Calculated properties

## YGa5Al2O12 [#146]
GFN1-xTB (tight binding) results
volume: 10.5 A^3/atom

## TaSiC2 [#156], at 6 gigapascals
PET-MAD-S 1.6 (machine-learned potential) results
volume: 11.9 A^3/atom

## TlAsS2 [R-3m]
DFT-PBEsol results
volume: 21.9 A^3/atom
experiment: TlAsS2 (P21/c): volume = 25.73 Å³/atom (diffraction)

## Er2Ta3Mn5B5 [#59]
DFT-PBE results
volume: 12.1 A^3/atom

## GeHfO3 [#38]
PBE+U results
volume: 14.3 A^3/atom

## rock-salt germanium selenide [#225]
rSCAN results
volume: 22.1 A^3/atom
experiment: GeSe (Pnma): volume = 22.57 Å³/atom (diffraction)

## rock-salt PbSe [Fm-3m]
DFT-PBE results
volume: 30.1 A^3/atom
experiment: volume = 28.67 Å³/atom (298 K, diffraction)

## Al6NP2As3 [#156]
MACE-MPA-0 (machine-learned potential) results
volume: 20.3 A^3/atom

## Ba3SrO2I4 [#8], uniaxially strained by -2.4% along [010]
DFT-PBE results
volume: 36.5 A^3/atom

## MnRh2O4 [Fd-3m]
DFT-r2SCAN results
volume: 11.4 A^3/atom

## LuH3O3 [#173]
DFT-PBEsol results
volume: 8.0 A^3/atom

## Be3Mn [#221]
DFT-PBEsol results
volume: 8.4 A^3/atom

## SrPbRu2O6 [#121], ε_biax = -0.5% in the (110) plane
DFT-PBEsol results
volume: 11.9 A^3/atom

## SrCaTi2O6 [#121]
rigid-ion Morse (force field) results
volume: 11.7 A^3/atom

## iron palladium [#221], at 3 gigapascals
DFT-r2SCAN results
remark: not the ground state
volume: 13.8 A^3/atom

## ordered InP0.875As0.125 [#146]
GFN1-xTB (tight binding) results
volume: 23.8 A^3/atom

## D03-ordered triiron aluminide, at 2.5 gigapascals
MEAM (force field) results
volume: 11.7 A^3/atom

## MgZn5O6 [#8], ε_biax = -1.5% in the (001) plane
DFT-PBE results
volume: 12.2 A^3/atom

## Al4AsP3 [P-43m]
DFT-PBE results
volume: 21.6 A^3/atom

## HfZrCN [#31]
MACE-MPA-0 (machine-learned potential) results
volume: 12.3 A^3/atom

## KCNTe [#57]
vdW-DF results
volume: 28.1 A^3/atom

## hexagonal diamond tin
GFN1-xTB (tight binding) results
volume: 34.5 A^3/atom
experiment: Sn (I41/amd): volume = 27.05 Å³/atom (diffraction)

## Lu2GaScSe6 [#187]
MACE-MPA-0 (machine-learned potential) results
volume: 26.7 A^3/atom

## Ni4AlAs3 [#187]
PET-MAD-S 1.6 (machine-learned potential) results
volume: 13.9 A^3/atom

## Zr3WMo2N6 [#156], at 10 gigapascals
DFT-PBE results
volume: 10.9 A^3/atom

## AlB2N2P [#44]
DFT-PBEsol results
volume: 13.1 A^3/atom

## AsTe [#225], ε_biax = -0.5% in the (001) plane
DFT-PBEsol results
volume: 24.8 A^3/atom

## InGaSe3 [#194]
SevenNet-0 (machine-learned potential) results
volume: 25.8 A^3/atom

## InGa4AlSb6 [#8], ε_biax = -3% in the (001) plane
DFT-r2SCAN results
volume: 28.9 A^3/atom

## MoSn2 [#180], ε_biax = +0.8% in the (0001) plane
SevenNet-l3i5 (machine-learned potential) results
remark: doubtful: it relaxed to a cell whose proportions differ from the given one's by over 8%
volume: 20.3 A^3/atom

## Sn2ZnO3 [Cmm2], at 9 GPa
SevenNet-l3i5+D3(BJ) (machine-learned potential) results
volume: 13.1 A^3/atom

## boron carbide (B13C2), ε_biax = +0.75% in the (10-10) plane
MACE-MPA-0 (machine-learned potential) results
volume: 7.5 A^3/atom